First-principles data

Within HSE06+D3, Al2 Ga6 S3 Se5 [P3m1, #156] (at 3 gigapascals) is found to have a lattice parameter along the a axis of 3.630 Å, a unit-cell parameter c of 30.64 Å, a theoretical density of 4.573 g/cm^3, a ⟨dNN⟩ of 2.380 Å, a shortest center-to-vertex distance in the Al coordination polyhedron of 2.311 Å and a distance from aluminum to the furthest atom in its first coordination sphere of 2.476 Å.
cesium manganese bromide [P63/mmc, #194] (biaxially strained by +1% in the (0001) plane) was studied in GGA-PBEsol (remark: not the ground state), where its lattice parameter along the a axis equals 7.620 Å, its unit-cell parameter c equals 6.382 Å, its theoretical density equals 4.425 g/cm^3, its ⟨dNN⟩ equals 2.887 Å, its shortest center-to-vertex distance in the Mn coordination polyhedron equals 2.655 Å and its distance from manganese to the furthest atom in its first coordination sphere equals 2.655 Å. In experiments on unstrained CsMnBr3 (CsNiCl3 type, P63/mmc), a = 7.618 Å and the density is 4.34 g/cm³ (X-ray density).
Within r2SCAN meta-GGA, C4 Mg1 N8 Zn3 [R-3m, #166] is found to have a lattice parameter along the a axis of 6.485 Å, a unit-cell parameter c of 14.04 Å, a theoretical density of 3.706 g/cm^3 and a ⟨dNN⟩ of 1.463 Å.
Within r2SCAN meta-GGA, indium antimonide [Cmcm, #63] (biaxially strained by +0.5% in the (010) plane) is found to have a lattice parameter along the a axis of 6.108 Å, a b lattice parameter of 6.148 Å, a unit-cell parameter c of 18.50 Å, a theoretical density of 6.784 g/cm^3, a ⟨dNN⟩ of 2.971 Å and a shortest center-to-vertex distance in the Sb coordination polyhedron of 2.857 Å. Measurements on unstrained InSb (F-43m) find a density of 5.789 g/cm³ (single crystal, 293 K).
Within r2SCAN meta-GGA, Au4In3Sb3 [P3m1] (+1% biaxial strain in the (0001) plane) is found to have a lattice parameter along the a axis of 4.631 Å, a unit-cell parameter c of 13.15 Å, a theoretical density of 10.18 g/cm^3, a ⟨dNN⟩ of 2.832 Å, a shortest center-to-vertex distance in the Au coordination polyhedron of 2.780 Å and a distance from gold to the furthest atom in its first coordination sphere of 3.184 Å.
Within HSE06 hybrid DFT, Ag2 Br4 K1 Rb5 [C2/m, #12] (-2.25% [100] uniaxial strain) is found to have a lattice parameter along the a axis of 8.446 Å, a b lattice parameter of 15.20 Å, a unit-cell parameter c of 8.711 Å, a theoretical density of 3.165 g/cm^3, a ⟨dNN⟩ of 3.460 Å and a shortest center-to-vertex distance in the Rb coordination polyhedron of 3.449 Å.
Within HSE06 hybrid DFT, BaZrPbO5 [C2/c] is found to have a lattice parameter along the a axis of 7.388 Å, a b lattice parameter of 10.00 Å, a unit-cell parameter c of 7.873 Å, a theoretical density of 6.396 g/cm^3, a ⟨dNN⟩ of 2.121 Å and a conventional unit cell angle β of 113.0 °.
Al1 Hg1 Sc1 Se2 Te2 [C2, #5] was studied in r2SCAN meta-GGA, where its lattice parameter along the a axis equals 8.391 Å, its b lattice parameter equals 12.03 Å, its unit-cell parameter c equals 6.054 Å, its theoretical density equals 5.163 g/cm^3, its ⟨dNN⟩ equals 2.546 Å and its conventional unit cell angle β equals 133.8 °.
Within r2SCAN meta-GGA, B1 V2 [I4/mcm, #140] is found to have a lattice parameter along the a axis of 5.333 Å, a unit-cell parameter c of 4.401 Å, a theoretical density of 5.979 g/cm^3, a ⟨dNN⟩ of 2.251 Å, a shortest center-to-vertex distance in the V coordination polyhedron of 2.276 Å and a distance from vanadium to the furthest atom in its first coordination sphere of 2.818 Å.
Within r2SCAN meta-GGA, Pb2 S2 Sn1 Te1 [P3m1, #156] is found to have a lattice parameter along the a axis of 4.320 Å, a unit-cell parameter c of 10.55 Å, a theoretical density of 7.060 g/cm^3 and a ⟨dNN⟩ of 3.004 Å.
Al2 Ge1 Se1 [I-42d, #122] (at 4 gigapascals) was studied in HSE06 hybrid DFT, where its lattice parameter along the a axis equals 5.616 Å, its unit-cell parameter c equals 11.37 Å, its theoretical density equals 3.807 g/cm^3 and its ⟨dNN⟩ equals 2.418 Å.
Zn6S5Se [R3m] was studied in r2SCAN meta-GGA, where its lattice parameter along the a axis equals 3.842 Å, its unit-cell parameter c equals 56.59 Å, its theoretical density equals 4.349 g/cm^3 and its ⟨dNN⟩ equals 2.342 Å.
Within r²SCAN+D3(BJ), Cl6 Pt1 Sr1 [R-3m, #166] (remark: doubtful) is found to have a lattice parameter along the a axis of 9.689 Å.
Within r2SCAN meta-GGA, Ge2 Ni1 Pd1 [P21/m, #11] (-3.6% [001] uniaxial strain) is found to have a lattice parameter along the a axis of 5.596 Å, a b lattice parameter of 3.577 Å, a unit-cell parameter c of 5.833 Å, a theoretical density of 8.829 g/cm^3, a ⟨dNN⟩ of 2.387 Å and a shortest center-to-vertex distance in the Pd coordination polyhedron of 2.499 Å.
titanium [P6/mmm, #191] (+1% [0001] uniaxial strain) was studied in r2SCAN meta-GGA, where its lattice parameter along the a axis equals 4.560 Å, its unit-cell parameter c equals 2.852 Å, its theoretical density equals 4.642 g/cm^3, its ⟨dNN⟩ equals 2.706 Å, its shortest center-to-vertex distance in the Ti coordination polyhedron equals 2.633 Å and its distance from titanium to the furthest atom in its first coordination sphere equals 2.994 Å. Experimentally, unstrained Ti (P6/mmm) has a = 4.627, c = 2.83 Å (polycrystal, X-ray diffraction). Experimentally, unstrained Ti (α, hcp, P63/mmc) has a density of 4.507 g/cm³.
plutonium [I4/mmm, #139] was studied in GGA-PBEsol (remark: doubtful), where its lattice parameter along the a axis equals 2.788 Å and its ⟨dNN⟩ equals 2.788 Å.
Within r2SCAN meta-GGA, Ag8 In3 Sn1 [R3m, #160] (+1% [0001] uniaxial strain) is found to have a lattice parameter along the a axis of 5.537 Å, a unit-cell parameter c of 27.38 Å, a theoretical density of 9.088 g/cm^3, a ⟨dNN⟩ of 2.921 Å, a shortest center-to-vertex distance in the In coordination polyhedron of 3.223 Å and a distance from indium to the furthest atom in its first coordination sphere of 3.434 Å.
C6 F2 N4 S2 [P21/c, #14] (at 6 gigapascals) was studied in HSE06+D3, where its lattice parameter along the a axis equals 3.370 Å, its b lattice parameter equals 7.258 Å, its unit-cell parameter c equals 13.33 Å, its theoretical density equals 2.404 g/cm^3, its ⟨dNN⟩ equals 1.370 Å and its F-site bond distance averaged over the first neighbor shell equals 1.325 Å.
Within r2SCAN meta-GGA, Co6 Nb6 Ta1 [R-3m, #166] is found to have a lattice parameter along the a axis of 4.956 Å, a unit-cell parameter c of 25.83 Å, a theoretical density of 9.902 g/cm^3, a ⟨dNN⟩ of 2.528 Å, a shortest center-to-vertex distance in the Ta coordination polyhedron of 2.500 Å and a distance from tantalum to the furthest atom in its first coordination sphere of 2.500 Å.
C4H10F4GeS2 [P21/c] was studied in r²SCAN+D3(BJ) (remark: doubtful: two programs disagree under rVV10), where its lattice parameter along the a axis equals 7.021 Å. In experiments on it, a = 7.115, b = 11.182 Å (single crystal, 120 K, single-crystal X-ray diffraction, on the paper's own axes).
Within HSE06 hybrid DFT, Al3 As2 In4 P5 [R3m, #160] is found to have a lattice parameter along the a axis of 4.079 Å, a unit-cell parameter c of 70.08 Å, a theoretical density of 4.168 g/cm^3, a ⟨dNN⟩ of 2.454 Å, a shortest center-to-vertex distance in the As coordination polyhedron of 2.442 Å and a distance from arsenic to the furthest atom in its first coordination sphere of 2.639 Å.
CrPt2Ni [I-4m2] was studied in GGA-PBEsol, where its lattice parameter along the a axis equals 3.713 Å, its unit-cell parameter c equals 7.657 Å, its theoretical density equals 15.76 g/cm^3 and its ⟨dNN⟩ equals 2.625 Å.
Within r2SCAN meta-GGA, In2O3 [Pbca] is found to have a lattice parameter along the a axis of 5.515 Å, a b lattice parameter of 5.700 Å, a unit-cell parameter c of 15.95 Å, a theoretical density of 7.356 g/cm^3 and a ⟨dNN⟩ of 2.128 Å. Experimentally, In2O3 (bixbyite, Ia-3) has a density of 7.12 g/cm³ (theoretical density from X-ray cell).
Al10 Co3 Ni1 Ti2 [Amm2, #38] (-1.6% [010] uniaxial strain) was studied in r2SCAN meta-GGA, where its lattice parameter along the a axis equals 5.498 Å, its b lattice parameter equals 5.406 Å, its unit-cell parameter c equals 14.43 Å, its theoretical density equals 4.654 g/cm^3, its ⟨dNN⟩ equals 2.462 Å and its shortest center-to-vertex distance in the Al coordination polyhedron equals 2.379 Å.